We ran DFT-PBEsol on RbPbIrH6 (P3m1) (on the lattice of CsPbIrH6) and found that its lowest Γ-point phonon frequency excluding acoustic modes (imaginary reported as negative) is 58.15 1/cm, its orientationally averaged electronic relative permittivity ε_r,∞ is 5.007, its long-wavelength index of refraction (isotropic average) is 2.238 and its linear birefringence (e-ray index minus o-ray index) is -0.587.

When PtPd2Ga (No. 123) is calculated with rev-vdW-DF2, the mean atomic volume is 15.0 Å^3/atom.

We ran PET-OMAD-S (machine-learned potential) on ScTi7 (No. 187) and found that its v_t (polycrystal) is 2.904 km/s and its Debye characteristic temperature from elastic data is 374.4 K.

We ran DFT-PBEsol on Sc2AuIn (P4/mmm) (at 1 GPa) (remark: doubtful) and found that its average v_F is 3.194 10⁵ m/s.

When Ni2Si3 (No. 194) is calculated with r2SCAN+rVV10, the mean atomic volume is 12.8 Å^3/atom.

When Ti6Nb2PdPt3 (No. 107) is calculated with DFT-r2SCAN (remark: doubtful: the cell and its end members may not have kept one structure), the energy relative to the composition-weighted average of Ti3NbPd2 and Ti3NbPt2 in their P4/mmm forms is -8.549 meV atom⁻¹.

We ran DFT-PBEsol on Ge2SiC (No. 156) and found that its D(E) averaged from about 0.4 eV below to about 0.4 eV above E_F is 0.181 states/eV per atom.

When Ga4NPSbAs (I-4) is calculated with DFT-PBEsol, the Voigt–Reuss–Hill shear modulus is 49.33 GPa, the Young's modulus (Voigt–Reuss–Hill average) is 124.1 GPa, the second-order elastic constant C11 is 132.7 GPa, the second-order elastic constant C12 is 61.18 GPa and the second-order elastic constant C13 is 64.56 GPa.

We ran DFT-HSE06 on Mn2FeMoO6 (No. 146) (remark: doubtful) and found that its maximum site-projected spin moment is 4.222 Bohr magnetons. When it is measured, the ordered moment is 3.8 μB (for Mn, 10 K, powder neutron diffraction).

When Cs2Li2SeTe (No. 99) is calculated with DFT-PBEsol, the mean atomic volume is 31.0 Å^3/atom.

We ran DFT-PBEsol on ordered Ba0.875Sr0.125Si2 (No. 6) and found that its mean atomic volume is 27.3 Å^3/atom.

When Zr2AuZn (No. 99) is calculated with WC, the D(E) averaged from about 0.2 eV below to about 0.2 eV above E_F is 0.405 states/eV per atom and the average v_F is 4.901 10⁵ m/s.

We ran DFT-PBEsol on NaAgTe (No. 194) and found that its lowest Γ-point phonon frequency excluding acoustic modes (imaginary reported as negative) is -42.60 1/cm.

We ran SevenNet-l3i5 (machine-learned potential) on Ir6Zn3AlGa2 (No. 71) and found that its v_t (polycrystal) is 1.752 km/s and its Debye characteristic temperature from elastic data is 244.9 K.

When SrCa5P3At3 (No. 8) is calculated with PET-MAD-S 1.6 (machine-learned potential), the mean atomic volume is 32.2 Å^3/atom.

We ran DFT-PBEsol on Fe (No. 225) (at 5 GPa) (remark: doubtful) and found that its D(E) averaged from about 0.2 eV below to about 0.2 eV above E_F is 1.564 states/eV per atom, its average v_F is 3.845 10⁵ m/s, its Voigt–Reuss–Hill shear modulus is 204.6 GPa, its Young's modulus (Voigt–Reuss–Hill average) is 512.0 GPa, its second-order elastic constant C11 is 504.5 GPa and its second-order elastic constant C12 is 262.6 GPa. Experiment gives Fe (α bcc, Im-3m) at ambient pressure a shear modulus of 82 GPa. Experiment gives Fe (α, Im-3m) at ambient pressure a Young's modulus of 200 GPa.